rSCAN run on rhombohedral NaLiPbGeCl₆ (R3, No. 146) (remark: doubtful: it includes the strain energy of another functional's geometry) finished: ΔE_f = -1.48 eV per atom
HSE06 run on Ni2Sn3 (P-3m1) finished: ΔE_f = -0.07 eV per atom
rSCAN run on C15 ScAl₂ (Fd3̄m, No. 227) (remark: doubtful: it includes the strain energy of another functional's geometry) finished: ΔE_f = -0.56 eV per atom [lab value: formation enthalpy = -141.6 kJ/mol, or -0.4892 eV/atom (reaction calorimetry)]
r²SCAN+SOC run on orthorhombic Au₄AgIn (Cmmm, No. 65) (remark: doubtful: it includes the strain energy of another functional's geometry) finished: ΔE_f = -0.10 eV per atom
HSE06 run on monoclinic SnSi₄C (Cm, No. 8) (remark: doubtful: it includes the strain energy of another functional's geometry) finished: ΔE_f = 0.32 eV per atom
PET-OMAD-S (machine-learned potential) run on tetragonal ordered Mg₀.₅Cd₀.₅Se (P4/mmm, No. 123) finished: ΔE_f = -0.85 eV per atom
PBEsol run on hexagonal yttrium disilicide finished: ΔE_f = -0.62 eV per atom
RPA@r²SCAN run on ScIr3B2 (P6/mmm) (remark: doubtful: it includes the strain energy of another functional's geometry) finished: ΔE_f = -0.60 eV per atom
PBEsol run on orthorhombic Co₂PtPdCuSi (Pmm2, No. 25), (1+1) SL finished: ΔE_f = 0.04 eV per atom
PBEsol run on orthorhombic TaAlSi (Pmn2₁, No. 31), (2+2) SL finished: ΔE_f = -0.28 eV per atom
r²SCAN run on orthorhombic ordered YSn₀.₅Ge₀.₅ (Amm2, No. 38), (1+1) SL finished: ΔE_f = -0.91 eV per atom
PBEsol run on monoclinic Pd₂Pb₂SeS (Pc, No. 7), (2+2) SL finished: ΔE_f = -0.37 eV per atom
PET-OMat-S (machine-learned potential) run on InBr (Fm-3m) finished: ΔE_f = -0.78 eV per atom [lab value: InBr (Cmcm): formation enthalpy = -175.3 kJ/mol, or -0.9084 eV/atom (298 K)]
r²SCAN run on cubic Zr₃In (Pm3̄n, No. 223) finished: ΔE_f = -0.29 eV per atom
PET-OMat-S (machine-learned potential) run on L21 TiCo₂Sn finished: ΔE_f = -0.38 eV per atom [lab value: formation enthalpy = -154 kJ/mol (powder, 298 K, high-temperature direct synthesis calorimetry)]
MACE-MPA-0 (machine-learned potential) run on monoclinic La₂Rh₂Pd₂BiSbAs₂ (P2₁/m, No. 11), (2+2) SL finished: ΔE_f = -0.90 eV per atom
optB88-vdW run on tetragonal Zr₈Co₂IrPt (P422, No. 89), (1+1) SL (remark: doubtful: it includes the strain energy of another functional's geometry) finished: ΔE_f = -0.53 eV per atom
rev-vdW-DF2 run on monoclinic SnPtSSe₃ (Cm, No. 8) finished: ΔE_f = -0.42 eV per atom
rev-vdW-DF2 run on trigonal MnSeS (P3̄m1, No. 164), (2+2) SL finished: ΔE_f = -0.57 eV per atom
LDA run on orthorhombic Au₄CuIn (Cmmm, No. 65) (remark: doubtful: it includes the strain energy of another functional's geometry) finished: ΔE_f = -0.04 eV per atom
r²SCAN run on hexagonal Zr₃Sn (P6₃/mmc, No. 194) finished: ΔE_f = -0.39 eV per atom
r²SCAN run on orthorhombic Hf₂Sc₄CuAu (Pmmm, No. 47), (2+2) SL finished: ΔE_f = -0.24 eV per atom
PBEsol run on orthorhombic IrRhSi₂ (Pmn2₁, No. 31), (2+2) SL finished: ΔE_f = -0.81 eV per atom
r²SCAN run on cubic Nb₆GeSb (Pm3̄, No. 200), (1+1) SL finished: ΔE_f = -0.34 eV per atom
OFR2 run on BaPtGaGe2 (I4mm) (remark: doubtful: it includes the strain energy of another functional's geometry) finished: ΔE_f = -0.69 eV per atom
PBEsol run on hexagonal NbMoNi₆ (P6̄m2, No. 187), (1+1) SL finished: ΔE_f = -0.19 eV per atom
PBEsol run on tetragonal MnCu₄ZnIn₂ (P4/mmm, No. 123) finished: ΔE_f = 0.06 eV per atom
PET-OMat-S (machine-learned potential) run on orthorhombic IrGe (Pnma, No. 62) finished: ΔE_f = -0.32 eV per atom [lab value: formation enthalpy = -66.2 kJ/mol (by direct synthesis calorimetry)]
SCAN run on tetragonal Sr₄CaCdN₂Bi₂ (P4/mmm, No. 123), (1+1) SL (remark: doubtful: it includes the strain energy of another functional's geometry) finished: ΔE_f = -0.92 eV per atom
PET-OMat-S (machine-learned potential) run on orthorhombic AgSbTe (Pnma, No. 62) finished: ΔE_f = -0.05 eV per atom
r²SCAN run on orthorhombic Zr₂CuRh (Cmmm, No. 65), (1+1) SL (remark: doubtful: it includes the strain energy of another functional's geometry) finished: ΔE_f = -0.46 eV per atom
PET-OMat-S (machine-learned potential) run on Pt2Al (I4/mmm) finished: ΔE_f = -0.83 eV per atom [lab value: Pt2Al (Pmma): formation enthalpy = -264 kJ/mol, or -0.9121 eV/atom (quoted from the de Boer 1988 and Pretorius 1991 compilations)]